Computed values

## α-B₆O
r2SCANh results
elastic constant C33: 490 GPa
elastic constant C44: 191 GPa
elastic constant C66: 250 GPa

## Cu3Au-type HfRh₃
PBE0 results
a-axis lattice constant: 3.904 Å
measured: a = 3.912 Å (Cu3Au type)

## filled skutterudite LaOs₄Sb₁₂
PBE+D3 results
volume: 23.8 Å³ per atom

## Yb2Ni12P7 (space group P-6)
PBE+D3 results
m_spin(Ni): 0.00 μB

## orthorhombic B₁₁Ba₄FO₂₀ (space group Cmc2₁, #36)
optB88-vdW results
formation energy from the elements: -2.91 eV/atom

## BN (space group F-43m)
rVV10 results
shear modulus (isotropic average): 374 GPa
polycrystalline Young's modulus E: 834 GPa
isotropic Poisson's ratio: 0.114
elastic constant C11: 770 GPa
elastic constant C12: 156 GPa
elastic constant C13: 156 GPa
measured: shear modulus = 410 GPa (zincblende, ceramic, resonance ultrasound spectroscopy with micromechanics correction), Young's modulus = 850 GPa (cubic, polycrystal, bulk, 100 nm indent depth, nanoindentation), Poisson's ratio = 0.12 (cubic, polycrystal, 298 K), C11 = 820 GPa, C12 = 190 GPa (cubic, 298 K)

## C-type Dy₂O₃
r2SCAN+D3 results
volume: 14.8 Å³ per atom
measured: volume = 15.01 Å³/atom (diffraction)

## orthorhombic MoI₂ (molybdenum iodide) (space group Cmce, #64)
vdW-DF-cx results
formation energy from the elements: -0.35 eV/atom
measured: formation enthalpy = -105 kJ/mol, or -0.363 eV/atom

## tetragonal VMoO₅ (vanadium molybdenum oxide) (space group P4/n, #85)
DFT (r2SCAN) results
formation energy from the elements: -2.33 eV/atom

## seligmannite (AsCuPbS₃)
RPBE results
static dielectric constant: 17.2
measured: static permittivity = 40 (seligmannite, 295 K, at 2 GHz)

## cubic F₂Sr
r2SCAN+D3 results
incompressibility: 76 GPa
measured: bulk modulus = 69.9 GPa

## hexagonal Co-Al compound Co₂Al₅ (space group P6₃/mmc, #194)
rVV10 results
formation energy from the elements: -0.44 eV/atom
measured: formation enthalpy = -294 kJ/mol (ε)

## pyrite-type OsS₂
r2SCAN+rVV10 results
cohesive energy E_coh: 5.44 eV/atom
measured: cohesive energy = 5.19 eV per atom

## Ni3B (space group Pnma)
rev-vdW-DF2 results
volume: 9.3 Å³ per atom
measured: volume = 9.48 Å³/atom (293 K, diffraction)

## rock-salt BrLi (space group Fm-3m, #225)
optB86b-vdW results
formation energy from the elements: -1.61 eV/atom
measured: formation enthalpy = -83.9 kcal/mol (NaCl type, 298 K)

## Ba2GaSe4 (space group P21/c)
BLYP results
formation energy from the elements: -1.49 eV/atom